First-principles data

Formula & Space group & System & Method & Mean atomic volume [Å3/atom] & measured \\
\hline
fluorite-type Cl2Sr & Fm-3m & under an applied pressure of 4.5 GPa & GGA-PBEsol & 25.1 & Cl2Sr (Fm-3m) at ambient pressure: volume = 28.23 Å³/atom (diffraction) \\
Cu2Sc & I4/mmm & - & r²SCAN & 14.8 & - \\
AgRu2W & Fm-3m & - & PET-MAD-S 1.6 (machine-learned potential) & 14.7 & - \\
hexagonal diamond Si & P63/mmc & - & vdW-DF-cx & 20.6 & Si (Fd-3m): volume = 20.02 Å³/atom (diffraction) \\
α-GeTe & R3m & +1.6% biaxial strain in the (0001) plane & MACE-MPA-0 (machine-learned potential) & 29.0 & unstrained GeTe (Fm-3m): volume = 27.16 Å³/atom (diffraction) \\
HfMoCN & P3m1 & - & r²SCAN & 11.2 & - \\
HgAl2Te4 & I-4 & - & GGA-PBE & 33.6 & - \\
zincblende CdS & - & (111) biaxial strain, ε = -0.75% & GGA-PBEsol & 24.6 & unstrained CdS (F-43m): volume = 24.81 Å³/atom (diffraction) \\
CsCl-type InPd & - & - & GGA-PBEsol & 17.1 & - \\
Pd & - & - & revPBE & 15.6 & volume = 14.75 Å³/atom (diffraction) \\
MgGeN2 & P3m1 & -0.8% biaxial strain in the (0001) plane & DFT-LDA & 11.7 & - \\
Ag7Li & Fm-3m & - & MACE-MPA-0 (machine-learned potential) & 17.7 & - \\
2H-AgCoO2 & P63/mmc & - & GGA-PBEsol & 10.7 & - \\
Ruddlesden-Popper Sr2TiO4 & I4/mmm & at 4 GPa & GGA-PBEsol & 13.1 & Sr2TiO4 (I4/mmm) at ambient pressure: volume = 13.58 Å³/atom (diffraction) \\
LiMgRhSn & F-43m & - & DFT-LDA & 15.5 & - \\
ordered Ta0.5Nb0.5N & P-6m2 & superlattice, 1/1 stacking & GGA-PBEsol & 10.6 & - \\